Q: What does DFT (PBEsol) give for Ti3Mo3Si5 (space group Cm, no. 8) (at 3 GPa)?
A: The density of states within about 0.4 eV of the Fermi level is 0.661 states/eV per atom.

As measured, unstrained KF (Fm-3m) has a volume of 19.11 Å³/atom (diffraction).
Q: What does DFT (PBEsol) give for rock-salt KF (uniaxial strain ε = +1% along [111])?
A: The volume is 18.8 Å³ per atom.